Computed values

Task: estimate the rev-vdW-DF2 result for rhombohedral Ge6Se3SnTe4 (R3m, rhombohedral) (ε_biax = +0.75% in the (0001) plane).
Answer: average volume per atom 26 Å3/atom

Task: estimate the HSE06 result for TiIr2 (Pnma).
Answer: average volume per atom 14 Å3/atom

Task: estimate the HSE06 result for monoclinic CaSe4W (P2/c, monoclinic).
Answer: average volume per atom 25 Å3/atom

Q: What does optB88-vdW give for MgPtNiIn (F-43m) (-1% uniaxial strain along [111])?
A: The average volume per atom is 16 Å3/atom.

Task: estimate the PET-MAD-S 1.6 (machine-learned potential) result for orthorhombic NbSn2 (Fddd, orthorhombic).
Answer: average volume per atom 22 Å3/atom
When it is measured, the volume is 22.19 Å³/atom (diffraction).

Q: What does N12 give for orthorhombic CoGeSi (Pnma, orthorhombic) ([010] axis strained uniaxially by +1%)?
A: The average volume per atom is 13 Å3/atom.

Q: What does r²SCAN give for BaCrF6 (R-3m) (spins alternating (0001) planes)?
A: The average volume per atom is 14 Å3/atom.
Experiment gives BaCrF6 (R-3m) a volume of 13.83 Å³/atom (diffraction).

Q: What does rMS-RPBEl give for AgAl2Te4 (P-42m)?
A: The average volume per atom is 32 Å3/atom.

Task: estimate the PET-OMat-S (machine-learned potential) result for Ba3V2O8 (R-3m) (-1% biaxial strain in the (0001) plane).
Answer: average volume per atom 16 Å3/atom
Experimentally, unstrained Ba3V2O8 (R-3m) has a volume of 15.70 Å³/atom (diffraction).

Task: estimate the PBEsol result for orthorhombic Al2B2CoMn2 (Cmmm, orthorhombic).
Answer: average volume per atom 10 Å3/atom

Task: estimate the r²SCAN+SOC result for tetragonal Ag5Al2 (I4/mmm, tetragonal).
Answer: average volume per atom 17 Å3/atom

Task: estimate the PET-MAD-S 1.6 (machine-learned potential) result for hexagonal B3Ru2 (P6_3/mmc, hexagonal).
Answer: average volume per atom 9 Å3/atom
Experimentally, it has a volume of 9.36 Å³/atom (diffraction).